Compound, Symmetry, Case, Theory, Result, measured
NaInO2, R-3m, +2.4% biaxial strain in the (0001) plane, DFT (PBE), computed band gap 1.73 eV, unstrained NaInO2 (R-3m): band gap 3.9 eV (powder)
MgZn2-type Zn₂Ti, -, -, PET-OMat-S (machine-learned potential), volume 15.2 Å³/atom, volume 15.19 Å³/atom (diffraction)
trigonal AlGa₂N₃, P3m1, +3% uniaxial strain parallel to [112̄0], CHGNet 0.3.0 (machine-learned potential), "energy relative to the unstrained cell 4.673 meV/atom; uniaxial stress, positive in tension 4.412 GPa", -
CaAl2HfO6, Imm2, on the lattice of SrAl2HfO6, HSE06@PBE, computed smallest direct gap 5.945 eV, -
wurtzite LiF, -, -, DFT (PBE), static dielectric constant 4.6, LiF (Fm-3m): static permittivity 8.9
rhombohedral V₃Nb₃As₂, R32, +1.6% uniaxial strain parallel to [112̄0], DFT (PBE), volume 15.3 Å³/atom, -
rhombohedral Hf₇CN₆, R3̄m, -, PET-OMat-S (machine-learned potential), lowest optical phonon at the zone centre (negative if imaginary) 57.97 cm⁻¹, -
rhombohedral GaAlIn₂O₆, R3, -, HSE06@PBE, computed band gap 3.38 eV, -
hexagonal GaN, P6₃/mmc, -, DFT (PBEsol), bulk modulus 220 GPa, "GaN (wurtzite, P63mc): bulk modulus 210 GPa (300 K, adiabatic, from the measured elastic constants)"
monoclinic Al₃ScO₆, Cm, -, DFT (PBE), computed smallest direct gap 4.441 eV, -
rhombohedral V₂Ta₂C₃Si, R3m, -, PET-OMAD-S (machine-learned potential), formation energy -0.56 eV/atom, -
monoclinic CaCdMg₂O₄, Cm, -, DFT (PBEsol), lowest optical phonon at the zone centre (negative if imaginary) 90.45 cm⁻¹, -
AgCr3F10, P63mc, -, PBE+U, lattice constant a 7.000 Å; lattice constant c 10.38 Å, -
cubic perovskite HfSrO₃, -, -, HSE06@PBE, computed smallest direct gap 5.855 eV, "HfSrO3 (Pnma): band gap 6.1 eV (film, spectroscopic ellipsometry)"
Ga5AlAs6, P3m1, -, DFT (PBEsol), volume 22.7 Å³/atom, -
tetragonal In₂Sc₃N₅, I4/mmm, -, DFT (PBEsol), computed smallest direct gap 0.272 eV, -